DFT-PBEsol predicts that a Ta-for-W substitution (TaW) in tetragonal WReO6 (No. 127) (1 out of 4) has a density of electronic states g(E) within roughly 0.4 eV on either side of the Fermi level of 0.138 states/eV per atom.
vdW-DF-C09 predicts that monoclinic ordered Cd0.5Zn0.5Te (No. 8) has a mean atomic volume of 30.8 Å3/atom.
DFT (r2SCAN) gives a (1 1 0)-oriented zinc blende InBi surface (14.5-Å-thick slab) an ionization potential (IP) of 4.26 eV.
PET-MAD-S 1.6 (machine-learned potential) gives the (110) surface of MgLiSn (F-43m) (6.7 Å film) a surface formation energy of 0.56 J m⁻².
HSE06@PBE predicts that a (0 1 0)-oriented M'-type YTaO4 surface (16.6-Å-thick slab) has a calculated band-gap energy of 5.98 eV. Measurements on YTaO4 (P2/c) find an optical gap of 5.1 eV (at an unstated temperature, from absorption and luminescence, on a powder).
DFT (LDA) predicts that a (1 0 0)-oriented monoclinic NiCu6 surface (No. 12) (8.4-Å-thick slab) (remark: doubtful: the k-mesh, or the interpolation on it, may be too coarse) has a density of electronic states g(E) within roughly 0.2 eV on either side of the Fermi level of 0.442 states/eV per atom.
revTPSS predicts that a neutral Sn-on-Ti antisite defect (SnTi) in trigonal TiSnSe4 (No. 164) (24-atom supercell) has a density of electronic states g(E) within roughly 0.4 eV on either side of the Fermi level of 0.241 states/eV per atom.
DFT-PBEsol predicts that a (1 0 0)-oriented B31 NiSi surface (7.8-Å-thick slab) has a density of electronic states g(E) within roughly 0.2 eV on either side of the Fermi level of 0.558 states/eV per atom.
MACE-MPA-0 (machine-learned potential) gives rhombohedral WMoN (No. 160) a mean atomic volume of 11.9 Å3/atom.
DFT-PBEsol gives a N-for-O substitution (NO) in corundum-type Ga2O3 (16.7% N substitution) a net magnetic moment of the simulation cell (spin only) of 1 μ_B and a highest spin moment of any atom of 0.552 μ_B.
PBE+D3 gives an I-for-Se substitution (ISe) in monoclinic SnSSe (No. 10) (1 out of 8) (remark: doubtful: it includes the strain energy of another functional's geometry) a ΔE_sub of -0.04 eV.
HSEsol gives a (11-20)-oriented trigonal ordered In0.5Ga0.5Sb surface (No. 156) (9.1-Å-thick slab) a calculated smallest valence-to-conduction band gap at the same k-point of 1.502 eV. Experimentally, bulk In0.5Ga0.5Sb (alloy, F-43m) has a band gap of 0.34 eV.
DFT-PBEsol predicts that In2PSb (R3m) has an E_f of -0.10 eV per atom.
PBE+D3(BJ) gives an ultrathin sheet of rhombohedral Bi3Se4 (No. 166) (2-layer) (remark: doubtful) a cleaving energy of 0.40 J m⁻².
DFT-PBEsol gives a (1 0 0)-oriented orthorhombic LaSn2 surface (No. 65) (4.5-Å-thick slab) a density of electronic states g(E) within roughly 0.2 eV on either side of the Fermi level of 0.875 states/eV per atom.
MACE-MPA-0 (machine-learned potential) predicts that a neutral Ga-site vacancy (VGa) (site 2 of 3) in trigonal InGa3Al2Sb6 (No. 156) (36-atom supercell, referenced to the pure elements) has a formation energy of 1.59 eV.